Computed values

1. WTeS (space group C2/m, monoclinic), two-dimensional structure, 2L: r²SCAN electron affinity 3.72 eV
2. SnCdSeTe (space group R3m): r²SCAN density of states within about 0.4 eV of the Fermi level 0.142 states/eV per atom
3. ordered Ga0.6Al0.4As0.4Sb0.6 (space group Cm, monoclinic), point defect Ga_Al^{0}, 30-atom simulation cell: GGA-PBEsol mean outward shift of the defect site's first shell of neighbours -0.012 Å, largest shift of a host atom 0.017 Å
4. BaCa2PbO (space group P4/mmm), neutral Ba vacancy, 30-atom cell, from the pure elements: GGA-PBEsol (remark: doubtful: it includes the strain energy of another functional's geometry) defect formation energy 1.99 eV
5. Ag3Cd (0001) (space group P63/mmc, hexagonal), 9.6 Å thick: revPBE (remark: doubtful: it includes the strain energy of another functional's geometry) surface energy 0.48 J/m²
6. cubic perovskite CsCdF3 (space group Pm-3m), Al substituting for Cd, 1 in 7: DFT-LDA (remark: doubtful: it includes the strain energy of another functional's geometry) substitution energy -4.01 eV
7. ordered Cd0.75Zn0.25Te0.25Se0.75 (space group R3m, rhombohedral): PBE+D3(BJ) (remark: doubtful: it includes the strain energy of another functional's geometry) energy of formation -0.50 eV per atom
8. TiSi2-type TiGe2 (001), 4.4 Å thick: GGA-PBEsol surface energy 1.57 J/m²
9. C15 ScIr2, point defect Mg_Sc, 1-in-8 replacement: GGA-PBE lattice constant a 7.403 Å, mean distance from the doped site to its 16 nearest neighbours 3.100 Å, change in volume per atom -0.134 %
10. rock-salt ZrN (space group Fm-3m), (001) surface, 9.1 Å film: r²SCAN density of states within about 0.2 eV of the Fermi level 0.470 states/eV per atom
11. Fe3Co2Ni (space group P4/mmm), neutral Ni vacancy, 24-atom cell: GGA-PBEsol largest shift of a host atom 0.097 Å
12. BeSiP2, (11-20) film, about 11 Å thick (on the ordered crystal's own axes), with As for the outermost P: HSE03 electron affinity 4.85 eV
13. ordered Ge0.5Si0.5O2 (space group Pc, monoclinic), point defect V_O^{0} (site 1 of 4), 24-atom simulation cell: DFT-LDA mean outward shift of the defect site's first shell of neighbours -0.265 Å, largest shift of a host atom 0.709 Å
14. CaHCl (space group P63/mmc, hexagonal): PW91 calculated band gap 3.82 eV
15. SnSeTe (space group P3m1, trigonal): r²SCAN density of states within about 0.2 eV of the Fermi level 0.443 states/eV per atom, mean Fermi velocity 6.694 10⁵ m/s
16. Ag2CuSn (100) (space group P21/m, monoclinic), 14.6 Å thick: r2SCAN+SOC density of states within about 0.2 eV of the Fermi level 0.275 states/eV per atom
17. Co2NiSi6 (101) (space group I4/mmm, tetragonal), 7.4 Å thick: GGA-PBEsol (remark: doubtful: it includes the strain energy of another functional's geometry) surface energy 1.95 J/m²
18. ordered Mg0.5Zn0.5O (10-10) (space group R-3m, rhombohedral), 4.4 Å thick: GGA-PBE ionization potential 4.17 eV
19. hexagonal diamond Sn (0001) (space group P63/mmc, hexagonal), 3.9 Å thick hydrogen-passivated film: r2SCAN+D3(BJ) calculated smallest direct gap 0.761 eV [experiment: bulk Sn (α, Fd-3m): band gap 0.0 eV (0 K)]
20. ordered Ga0.2Al0.8As (11-20) (space group R3m, rhombohedral), 8.1 Å thick: GGA-PBE surface energy 0.67 J/m²
21. ZrBrCl (space group P4/nmm, tetragonal), point defect V_Cl^{0}, 24-atom simulation cell: GGA-PBE mean outward shift of the defect site's first shell of neighbours -0.814 Å, largest shift of a host atom 0.815 Å
22. bulk Janus 3R-MoSSe, two-dimensional structure, 1-layer: TPSS (remark: doubtful) electron affinity 3.77 eV
23. GaSe (space group P-6m2, hexagonal), point defect V_Ga^{0} (site 1 of 2), -0.75% biaxial strain in the (0001) plane, 32-atom supercell: PBE+D3(BJ) calculated widest gap near the Fermi level 0.345 eV, calculated gap between filled and empty levels 0.000 eV [experiment: undoped GaSe (P-6m2): band gap 2.0 eV (300 K)]
24. In2VPO8 (space group Amm2, orthorhombic): GGA-PBEsol bulk modulus 84 GPa
25. rock-salt HfC, point defect N_C, 1-in-16 replacement: r²SCAN substitution energy -2.32 eV
26. NbW2Si6 (space group C2/m), (001) surface, 13.5 Å film: GGA-PBE mean distance to the nearest neighbour 2.566 Å, distance between the film's outermost nuclei 12.71 Å, shortest distance between two atoms 2.463 Å
27. Zn3SiSe (space group P3m1, trigonal), two-dimensional structure, 1-layer: MACE-MPA-0 (machine-learned potential) (remark: doubtful: it includes the strain energy of another functional's geometry) energy of formation 0.04 eV per atom
28. Y2PtZn (110) (space group P4/mmm, tetragonal), 12.6 Å thick: GGA-PBE density of states within about 0.2 eV of the Fermi level 0.693 states/eV per atom
29. α-Li3N: r2SCAN+D3(BJ) volume 10.8 Å³ per atom [experiment: volume 11.36 Å³/atom (diffraction)]
30. AuCuSn2 (11-20) (space group P-3m1, trigonal), 8.6 Å thick: PET-OMat-S (machine-learned potential) surface energy 0.69 J/m²
31. ordered CdSe0.5Te0.5 (space group P3m1, trigonal), point defect Se_Cd^{0} (next to 1 Se and 3 Te), 36-atom simulation cell: HSE06@PBE calculated widest gap near the Fermi level 1.002 eV, calculated gap between filled and empty levels 1.002 eV
32. In2Al2S5O (100) (space group C2, monoclinic), 4.5 Å thick: GGA-PBE electron affinity 5.14 eV